Computed values

Crystal & Space group & Case & experiment & Functional & Remark & Result \\
\hline
monoclinic Cu$_{2}$Ge$_{3}$O$_{8}$ & C2/m & (100)-oriented surface, 9.6 Å film & - & HISS & not the ground state & ionization potential 8.2 eV \\
cubic BiPdGd & F$\bar{4}$3m & - & a = 6.691 Å (300 K, powder X-ray diffraction) & PBEsol & - & lattice constant a 6.665 Å; density 10.61 g/cm³; mean distance to the nearest neighbour 2.886 Å; shortest distance between two atoms 2.886 Å \\
MnP-type palladium monogermanide & Pnma & (110)-oriented surface, 9.1 Å film & - & SOGGA & - & work function 4.4 eV \\
trigonal Zn$_{4}$Hg$_{2}$SeTe$_{5}$ & P3m1 & neutral Te vacancy defect ($\mathrm{Vac_{Te}}$) (site 2 of 5), 48-atom cell, from the pure elements & - & HSE06 & - & defect formation energy 1.9 eV \\
monoclinic CaOF & C2/m & N on the O site ($\mathrm{N_{O}}$), 1 in 8 & - & MACE-MPA-0 (machine-learned potential) & - & substitution energy 3.0 eV \\
tetragonal Sn$_{4}$ZrHf$_{2}$Au$_{4}$ & I$\bar{4}$2m & neutral Sn vacancy defect ($\mathrm{Vac_{Sn}}$) (site 2 of 2), 33-atom cell & - & r²SCAN & - & mean outward shift of the defect site's first shell of neighbours -0.110 Å; largest shift of a host atom 0.220 Å \\
MoNiB2 & - & (001) film, about 13 Å thick (on the ordered crystal's own axes) & - & r²SCAN & - & work function 4.5 eV \\
orthorhombic PtMoHf$_{2}$Si$_{2}$ & Pmn2$_{1}$ & - & - & r²SCAN & - & lattice constant a 3.722 Å; lattice constant b 6.738 Å; lattice constant c 7.818 Å; density 11.93 g/cm³; mean distance to the nearest neighbour 2.563 Å; shortest distance between two atoms 2.448 Å \\
Zr2MnCu & P4/mmm & (110) surface, 4.5 Å film & - & r²SCAN & - & density of states within about 0.2 eV of the Fermi level 0.961 states/eV per atom; spin polarisation near the Fermi level -9.11 %; largest spin moment on one atom 3.216 μB \\
orthorhombic lead zirconate titanate 50/50 & Pmm2 & F on the O site ($\mathrm{F_{O}}$) (next to 2 Ti), 16.7% F & - & optB88-vdW & - & computed widest gap near the Fermi level 2.349 eV; computed gap between filled and empty levels 0.000 eV \\
SrPt2Ge & P63/mmc & (10-10) surface, 11.3 Å film & - & r²SCAN & - & work function 3.9 eV \\
hexagonal Pd$_{3}$Co$_{7}$ & P$\bar{6}$m2 & - & - & BEEF-vdW & - & net spin moment of the cell 38.95 μB; largest spin moment on one atom 1.908 μB \\